At the DFT-PBEsol level, AlIn2ScO6 (R3, No. 146) shows a mean atomic volume of 11 Å^3/atom.
At the MACE-MPA-0 (machine-learned potential) level, murdochite-type Ni6MnO8 (Fm-3m) (-1% uniaxial strain along [110]) (remark: not the ground state) shows a mean atomic volume of 10 Å^3/atom. Experimentally, unstrained Ni6MnO8 (Fm-3m) has a volume of 9.60 Å³/atom (diffraction).
According to DFT (LDA), rock-salt NaF (Fm-3m) (at 6 GPa) has a mean atomic volume of 11 Å^3/atom. When NaF (Fm-3m) at ambient pressure is measured, the volume is 12.49 Å³/atom (341 K, diffraction).
At the rev-vdW-DF2 level, NbWS4 (P-6m2) (-0.8% biaxial strain in the (0001) plane) shows a mean atomic volume of 18 Å^3/atom.
According to DFT-r2SCAN, MoWN (R3m, No. 160) (at 4.5 GPa) has a mean atomic volume of 12 Å^3/atom.
According to DFT-PBE, WNi2Si3 (Pmc21) has a mean atomic volume of 13 Å^3/atom.
At the DFT-r2SCAN level, ordered Cd0.5Zn0.5O (P-4m2, No. 115) ((100) in-plane biaxial strain of -1%) shows a mean atomic volume of 14 Å^3/atom.
According to DFT-PBE, NiPO4 (P3_121, No. 152) has a mean atomic volume of 14 Å^3/atom.
According to DFT-PBEsol, Mo4WAs4P (Cm, No. 8) has a mean atomic volume of 16 Å^3/atom.
At the DFT-PBE level, CdNi3Ge4O8 (Pm, No. 6) (remark: not the ground state) shows a mean atomic volume of 14 Å^3/atom.
According to PET-OMat-S (machine-learned potential), PtZrCa2O6 (C2/m, No. 12) has a mean atomic volume of 12 Å^3/atom.
At the WC level, C15 V2Zr (Fd-3m, No. 227) shows a mean atomic volume of 16 Å^3/atom. Experiment gives it a volume of 17.01 Å³/atom (diffraction).
According to PET-OMat-S (machine-learned potential), cubic Laves phase Co2Hf (+3% [001] uniaxial strain) has a mean atomic volume of 14 Å^3/atom. Experiment gives unstrained Co2Hf (Fd-3m) a volume of 13.68 Å³/atom (diffraction).
At the DFT (LDA) level, ordered Sn0.5Ge0.5Se2 (P2/m, No. 10) (+1% [001] uniaxial strain) shows a mean atomic volume of 23 Å^3/atom.
At the CHGNet 0.3.0 (machine-learned potential) level, Nb5Ti5Ge6 (Amm2, No. 38) shows a mean atomic volume of 17 Å^3/atom.
At the MACE-MPA-0 (machine-learned potential) level, Li2Si (R-3m, No. 166) (-3% [0001] uniaxial strain) shows a mean atomic volume of 17 Å^3/atom.
At the DFT-r2SCAN level, alpha-Ti (P63/mmc) shows a mean atomic volume of 17 Å^3/atom. Experimentally, Ti (P63/mmc) has a volume of 17.66 Å³/atom (diffraction).
At the AM05 level, VNa3O4 (I-42m, No. 121) (at 4 GPa) shows a mean atomic volume of 14 Å^3/atom.
According to PET-OMAD-S (machine-learned potential), AuLiSb (P-43m, No. 215) has a mean atomic volume of 22 Å^3/atom.
According to SevenNet-0 (machine-learned potential), B2HfO5 (P2_1/c, No. 14) has a mean atomic volume of 9 Å^3/atom.
According to MACE-MPA-0 (machine-learned potential), AlRh (P3m1, No. 156) has a mean atomic volume of 15 Å^3/atom.
At the DFT-PBEsol level, Nb2MoZr2N5 (R3m, No. 160) shows a mean atomic volume of 11 Å^3/atom.
At the rev-vdW-DF2 level, GeBiSbSe4 (I-4m2, No. 119) shows a mean atomic volume of 28 Å^3/atom.
According to SevenNet-l3i5 (machine-learned potential), IrTiO3 (R3c, No. 161) has a mean atomic volume of 11 Å^3/atom.